When LaY$_2$Ni$_3$In$_3$ in #38 is calculated with r²SCAN, the mean Bader basin volume V$_{Bader}$ of La is 22.0 Å³, the mean Bader basin volume V$_{Bader}$ of Y is 16.2 Å³, the mean Bader basin volume V$_{Bader}$ of Ni is 20.1 Å³ and the mean Bader basin volume V$_{Bader}$ of In is 23.9 Å³.
We ran r²SCAN on Ti$_4$CrGa$_3$ in #139 and found that its ΔH$_f$ is -0.36 eV atom⁻¹.
When BeInF5 in C2/c is calculated with r²SCAN, the mean Bader basin volume V$_{Bader}$ of Be is 1.3 Å³, the mean Bader basin volume V$_{Bader}$ of In is 11.1 Å³ and the mean Bader basin volume V$_{Bader}$ of F is 16.4 Å³.
When CrSe2 in P-3m1 is calculated with r2SCAN+rVV10, the optical absorption per unit volume of a small spherical particle in water between 400 and 700 nm is 15 μm²/μm³ and the optical absorption per unit volume of a small spherical particle in water between 700 and 1350 nm is 12 μm²/μm³.
When Cs$_2$PbZr$_3$O$_8$ in #160 is calculated with r²SCAN, the volume per atom is 19.0 A^3/atom.
We ran r²SCAN on Mg$_2$Hf$_3$Zn$_2$ in #65 and found that its DOS at E$_F$ is 0.62 per eV per atom.
We ran r2SCAN shifted to the HSE06 gap on Na$_2$LiCuTe$_2$ in #72 and found that its long-wavelength index of refraction is 2.44, its ε$_∞$ is 5.95, its n(589 nm) is 2.67, its long-wavelength birefringence is 0.038, its birefringence (λ = 589 nm) is 0.073 and its direct optical absorption onset E$_{onset}$ at 1 μm⁻¹ is 2.44 eV.
We ran r²SCAN on CaP4O11 in Cmce and found that its theoretical lowest direct bandgap is 6.27 eV.
When silver aluminium oxide in #33 is calculated with r²SCAN, the elastic stiffness constant C$_{11}$ is 138 GPa, the elastic stiffness constant C$_{12}$ is 93.9 GPa, the elastic stiffness constant C$_{13}$ is 95.5 GPa, the elastic stiffness constant C$_{22}$ is 187 GPa, the elastic stiffness constant C$_{23}$ is 115 GPa and the elastic stiffness constant C$_{33}$ is 190 GPa.
When C$_{16}$H$_{11}$ClO$_2$ in #2 is calculated with r2SCAN+rVV10 shifted to the HSE06 gap, the refractive index for 589 nm light polarised at an angle of 41° to the b-axis is 1.77, the n(589 nm) at 4° from the a axis is 1.87 and the RI at 589 nm (47° from the c axis) is 2.14.
When Ca$_3$Au$_4$Ga$_4$ in #71 is calculated with r²SCAN, the volume per atom is 21.5 A^3/atom.
When Sr2UN3 in Fddd is calculated with HSE, the theoretical lowest direct bandgap is 2.19 eV.
When Tb2GeB2O8 in Pbcn is calculated with r²SCAN, the elastic shear modulus is 81.4 GPa, the elastic modulus (E) is 207 GPa, the Poisson ratio is 0.27, the mass density is 6.59 g/cc, the inverse volume compressibility is 146 GPa and the universal anisotropy factor A$_U$ is 0.23.
We ran r2SCAN+U on manganese disulfate in #146 and found that its elastic stiffness constant C$_{15}$ is -6.1 GPa.
We ran r²SCAN on ZrNbP in #62 (remark: metallic, and in good metals electrons carry most of the heat) and found that its Wiedemann–Franz electronic thermal conductivity at room temperature is 20 W/m-K, its ratio of bulk to shear moduli (K/G) is 1.68, its longitudinal wave velocity is 6.81 km s⁻¹, its shear wave velocity is 3.92 km s⁻¹, its average speed of sound is 4.35 km s⁻¹, its T$_D$ is 503 K and its minimum phonon thermal conductivity is 1.2 W/m-K.
When K$_3$Sn$_5$Cl$_3$F$_{10}$ in #63 is calculated with r2SCAN+rVV10, the hole density-of-states effective mass is 5.6 mₑ, the effective density of states for holes at room temperature is 3.4e+20 cm^-3 and the VB1–VB2 splitting is 0.00 eV.
We ran r²SCAN on SrYGa$_3$O$_7$ in #35 and found that its hole mass along the b-axis is 2.4 mₑ, its hole eff. mass (a direction) is 4.8 mₑ and its m$_h$* (∥ c) is 14 mₑ.
When ZrTiCoIr in #216 is calculated with r²SCAN, the bulk modulus B is 181 GPa.
When NaCl-type potassium hydride is calculated with r²SCAN, the elastic shear modulus is 11.2 GPa, the elastic modulus (E) is 26.7 GPa, the Poisson ratio is 0.19, the mass density is 1.47 g/cc, the inverse volume compressibility is 14.5 GPa and the universal anisotropy factor A$_U$ is 0.12. When it is measured, the density is 1.47 g/cm³ (B1) and the bulk modulus is 15.6 GPa (powder, high-pressure X-ray diffraction).
When RbK2InI4 in No. 10 is calculated with r2SCAN + spin-orbit coupling, the valence-band spin splitting is 0.00 meV, the coefficient α of the SOC-induced valence-band spin splitting is 0.00 eV Å, the spin splitting of the conduction band is 0.00 meV and the SOC-induced spin-splitting parameter α (conduction band) is 0.00 eV Å.
We ran r2SCAN+rVV10 on C$_{14}$H$_{13}$Ag$_2$NO$_5$P$_2$ in #2 and found that its bulk modulus B is 14 GPa.
We ran r2SCAN+rVV10 on Cs$_2$TlSb in #44 and found that its average electron effective mass is 0.93 mₑ.
We ran r²SCAN on Zn4P6N12Se in I-43m and found that its VB1–VB2 splitting is 0.00 eV.
When Ta3Te2Se4 in P3m1 is calculated with r2SCAN+rVV10, the DOS at E$_F$ with SOC is 0.63 per eV per atom.
When Y$_3$Ni$_{13}$B$_2$ in #191 is calculated with r²SCAN, the elastic shear modulus is 82.6 GPa, the elastic modulus (E) is 213 GPa, the Poisson ratio is 0.29, the mass density is 7.74 g/cc, the inverse volume compressibility is 169 GPa and the universal anisotropy factor A$_U$ is 0.05.
We ran r²SCAN on the 121Sb Mössbauer spectrum of Pt$_2$Sb in #12 and found that its Sb isomer shift relative to InSb is -0.01 mm/s, its eQV_zz(Sb) is -2.17 mm/s, its electric field gradient V$_{zz}$ at Sb is 4.94 ×10²¹ V/m² and its η$_Q$(Sb) is 0.10.
When strontium dichromate in #137 is calculated with r²SCAN, the rate of change of the band gap with pressure is -22.5 meV/GPa, the theoretical volume deformation potential of the band gap a$_V$ is 0.95 eV, the theoretical dE_g^dir/d ln V is 0.46 eV and the inverse volume compressibility is 42.1 GPa.
We ran r2SCAN+U on Ba$_2$Mn(BO$_3$)$_2$ in #12 and found that its volume per atom is 13.0 A^3/atom.
We ran r2SCAN+rVV10 shifted to the HSE06 gap on Y$_2$CuInTe$_4$ in #63 and found that its theoretical excess of the optical onset over the energy gap is 0.45 eV, its direct optical absorption onset E$_{onset}$ at 10 μm⁻¹ is 2.33 eV, its direct-transition absorption coefficient α(589 nm) is 3.9 per μm and its limiting efficiency of a 0.5-micrometre-thick solar cell based on the direct absorption spectrum is 16.6 %.
When Ba3InAlGe2 in Imm2 is calculated with r²SCAN, the bulk modulus B is 35 GPa.
When Mn$_6$FeRu in #65 is calculated with r²SCAN, the iron site moment is 2.64 μ_B and the ruthenium site moment is 0.33 μ_B.
We ran r²SCAN on SrLaPt2Ge4 in Amm2 and found that its mean Bader basin volume V$_{Bader}$ of Sr is 18.5 Å³, its mean Bader basin volume V$_{Bader}$ of La is 22.5 Å³, its mean Bader basin volume V$_{Bader}$ of Pt is 24.1 Å³ and its mean Bader basin volume V$_{Bader}$ of Ge is 20.6 Å³.